Simulation summary

compound  symmetry  system  theory  remark  result  expt.
RuPd2NiSi4  Pm  -  PBEsol  -  density of states within about 0.2 eV of the Fermi energy 0.232 states/eV per atom  -
InPt5Pd2  I4/mmm, tetragonal  -  MACE-MPA-0 (machine-learned potential)  -  arithmetic mean of the Voigt and Reuss shear moduli 56.38 GPa; E_Hill 154.1 GPa; C11 239.4 GPa; C12 163.3 GPa; C13 170.9 GPa; C33 240.6 GPa  -
α-quartz SiO2  P3_121, trigonal  -  PBEsol+D3(BJ)  -  ε_∞ (isotropic average) 2.488; isotropically averaged refractive index n(λ → ∞) 1.577; refractive index difference n_e − n_o 0.010  electronic permittivity 2.4 (α-quartz), refractive index 1.544 (quartz, optical frequencies), size of the birefringence 0.009 (quartz, approximate value)
In2Al4P3As3  P3m1, trigonal  -  revPBE0  -  calculated direct band gap 2.447 eV  -
K3NaCl8F4  I4/mmm, tetragonal  -  PBEsol  doubtful  m_h* (harmonic average over directions) 1.975 m0  -
BaMoO4  I4_1/amd, tetragonal  -  LDA  doubtful: it includes the strain energy of another functional's geometry  enthalpy of formation -2.78 eV per atom  BaMoO4 (scheelite, tetragonal, I41/a): formation enthalpy -1550 kJ/mol (powder, 298.15 K, solution calorimetry)
MnFe3B4  Pmm2, orthorhombic  -  PET-OMat-S (machine-learned potential)  -  frequency of the lowest Γ-point optical mode (negative values denote imaginary frequencies) 185.7 cm^-1  -
TaCr2BC  Pmc21  on the lattice of TaMo2BC  PBEsol  -  magnetization M 0.08 μB per atom  -
CoAu3Ni3  Imm2  -  PBEsol  -  lattice parameter a 2.727 Å; b lattice parameter 3.379 Å; lattice parameter c 20.28 Å; ρ_calc 14.68 g/cm³; mean nearest-neighbour distance 2.516 Å  -
NaYSSe  R3m, rhombohedral  -  DD-r2SCANH  -  calculated direct band gap 4.347 eV; median of the optical transition energies 7.481 eV  -
C5H8Te3  C2/c  -  r2SCAN+D3(BJ)  -  m_h* (harmonic average over directions) 1.247 m0  -
La2Pd2Cu  C2/m, monoclinic  -  r²SCAN  -  average first-shell bond length around the Pd site 3.063 Å  -